Calculated properties

When cubic ordered InSb0.125As0.875 (F-43m) is calculated with r2SCAN+rVV10, the elongation of the equilibrium shape is 1, the flatness of the equilibrium shape is 1, the mean surface energy of the equilibrium shape is 0.669 J/m², the formation energy of a 5 nm particle is -0.172 eV per atom and the sphericity of the equilibrium shape is 0.93. When Cd2Si2As3P (C2) is calculated with r2SCAN, the electronic permittivity by r2SCAN is 10.89. We ran r2SCAN+rVV10 on orthorhombic Y4CuTe3 (Cmmm) and found that its calculated band gap is 0.00 eV. When orthorhombic Mn5Co6Al (Cmmm) is calculated with r2SCAN, the shear modulus is 126 GPa and the Young's modulus is 314 GPa. As measured, Cu3AsS4 (Pmn21) has a formation enthalpy of -172.2 kJ/mol (powder, 298 K, EMF). When orthorhombic Cu3AsS4 is calculated with HSE06, the formation energy is -0.30 eV/atom. We ran r2SCAN on orthorhombic CaLaGe3 (Cmcm) and found that its density is 5.22 g/cm³, its energy above competing phases is 147 meV/atom, its cohesive energy is 4.15 eV/atom and its states at Fermi level is 0.40 per eV per atom. In the lab, Y3GaO6 (Cmc21) shows a linear thermal expansion coefficient of 10.7 10⁻⁶/K (polycrystal, 69.98% dense, 295 to 1273 K, dilatometry). When orthorhombic Y3GaO6 (Cmc2_1) is calculated with r2SCAN, the mean linear thermal expansion at 300 K in the full quasi-harmonic approximation by r2SCAN is 8.9 10⁻⁶/K and the share of the positive part of the expansion at 300 K that modes with a negative Grüneisen parameter cancel, by r2SCAN is 0.00 %. When CaPtO3 (Cmcm) is calculated with HSE06, the calculated least direct gap is 3.27 eV, the density is 8.29 g/cm³ and the energy above competing phases is 12 meV/atom. When a hexagonal GdIr3B2(11-21) slab (P6/mmm) is calculated with r2SCAN, the work function is 4.51 eV. When orthorhombic Ti2NbTl (Cmcm) is calculated with r2SCAN, the net magnetic moment is 0.00 μB/atom. When hexagonal LaHBr2 (P6_3/mmc) is calculated with rev-vdW-DF2, the volume is 25.2 Å³/atom. When CaCoSi2O6 (C2/c) is calculated with r2SCAN+U, the formation energy is -2.89 eV/atom. We ran r2SCAN on monoclinic BaMg2Ga2N4 (Cm) and found that its volume is 13.4 Å³/atom. When trigonal UV2O6 (P-31m) is calculated with r2SCANh, the largest atomic moment is 1.10 μB, the magnetisation is 0.45 T and the lead of parallel spins over the best other order is 10 meV per magnetic atom. When cubic Sc4C3 (I-43d) is calculated with r2SCAN, the density is 3.84 g/cm³, the energy above competing phases is -47 meV/atom and the cohesive energy is 6.20 eV/atom. We ran r2SCAN on cubic Pd3Ga7 (Im-3m) and found that its formation energy is -0.42 eV/atom. When orthorhombic FeNi2B (Pnma) is calculated with r2SCAN, the shear modulus is 80 GPa and the Young's modulus is 214 GPa. When åkermanite (Ca2MgSi2O7) is calculated with r2SCAN, the shear modulus is 40 GPa and the Young's modulus is 107 GPa. When Rb5V3O10 (P41212) is calculated with r2SCAN+U, the volume is 19.2 Å³/atom. In the lab, CdIn2Se4 (P-42m) shows a density of 5.54 g/cm³ (direct experimental density, not x-ray). When tetragonal CdIn2Se4 (I-42m) is calculated with r2SCAN+rVV10, the density is 5.49 g/cm³, the energy above competing phases is -24 meV/atom and the cohesive energy is 3.19 eV/atom. We ran HSE06 on triclinic Y3W(PO4)4 (P1) and found that its calculated least direct gap is 3.69 eV. When orthorhombic Cs2BaNb2O7 (Fmm2) is calculated with HSE06, the calculated least direct gap is 4.12 eV and the calculated band gap with spin-orbit coupling is 3.62 eV. We ran r2SCAN+rVV10 on Ta5As4 (I4/m) and found that its formation energy is -0.61 eV/atom. When an orthorhombic HfMoO4(110) slab (Cmmm) is calculated with r2SCAN+rVV10, the surface energy is 1.63 J/m2.